DFT results

When Heusler LiPd₂Ge is calculated with vdW-DF2, the a is 6.296 Å. Experiment gives it a = 6.01 Å (Heusler (L2_1A type), X-ray diffraction). We ran PBE+D3 on Ca3WO6 in P21/c and found that its a is 5.526 Å, its unit-cell parameter b is 5.815 Å, its length of lattice vector c is 9.700 Å and its crystallographic angle β is 124.47 degrees. When Ca3WO6 (P21/c) is measured, a = 5.54, b = 5.79 Å (powder XRD, on the paper's own axes).